Calculated properties

Pb2Sn4Se3Te3 (P2/m) by PBEsol → E_form -0.39 eV per atom
WHfSe4 (Cm), ultrathin sheet, 1L by rev-vdW-DF2 → E_form -0.69 eV per atom
2H-LaBr2, ultrathin sheet, 1L by r2SCAN+D3(BJ) (remark: doubtful: it includes the strain energy of another functional's geometry) → E_form -2.11 eV per atom
LaScTiBiO6 (Pm) by LDA (remark: doubtful: it includes the strain energy of another functional's geometry) → E_form -3.09 eV per atom
Sr2ZrTiO6 (P4/m) by PBEsol → E_form -3.32 eV per atom
Co6Fe4NiPt (Fmm2) by PBEsol → E_form 0.01 eV per atom
GaAl5As6 (C2/m) by PBE → E_form -0.20 eV per atom
PtSSe (P3m1) by LDA (remark: doubtful: it includes the strain energy of another functional's geometry) → E_form -0.45 eV per atom
SrAlGe (P-6m2) by r²SCAN → E_form -0.56 eV per atom
CdPb3Sn2S6 (Pm) by PET-MAD-S 1.6 (machine-learned potential) → E_form -0.60 eV per atom
NbSnSe2Te2 (P2/m), ultrathin sheet, 1L by PBE+D3(BJ) → E_form -0.26 eV per atom
MgSnO3 (R32) by PBE+D3(BJ) → E_form -2.14 eV per atom
alpha-MnTe (P63/mmc) by SevenNet-l3i5 (machine-learned potential) (remark: not the ground state) → E_form -0.13 eV per atom [experiment: formation enthalpy -111.3 kJ/mol (powder, 298 K, calorimetry)]
wurtzite GaAs (P6_3mc) by PBEsol → E_form -0.30 eV per atom [experiment: GaAs (F-43m): formation enthalpy -71 kJ/mol (298 K)]
Hf2NiPtGe2 (P-4m2) by r²SCAN → E_form -0.91 eV per atom
LaY5Al2O12 (Cm) by PBE (remark: doubtful: it includes the strain energy of another functional's geometry) → E_form -3.40 eV per atom
ilmenite-type CaSnO3 by PBEsol → E_form -2.19 eV per atom
Al3Zn (Pm-3m) by PET-MAD-S 1.6 (machine-learned potential) → E_form 0.03 eV per atom
La2ScAlO6 (R-3) by PBE → E_form -3.35 eV per atom
GeWO5 (Cm) by PBEsol → E_form -1.82 eV per atom
AlB2-type ScB2 by r²SCAN (remark: doubtful: it includes the strain energy of another functional's geometry) → E_form -0.91 eV per atom [experiment: formation enthalpy -307 kJ/mol (AlB2 type, solution calorimetry)]
Ta3Nb3As2P4 (Cm) by MACE-MPA-0 (machine-learned potential) → E_form -0.80 eV per atom
Ti2Cu (I4/mmm) by PBEsol → E_form -0.12 eV per atom [experiment: formation enthalpy -0.08499 eV/atom (calorimetry)]
LuYIr6C4 (P6/mmm) by SCAN (remark: doubtful: it includes the strain energy of another functional's geometry) → E_form 0.11 eV per atom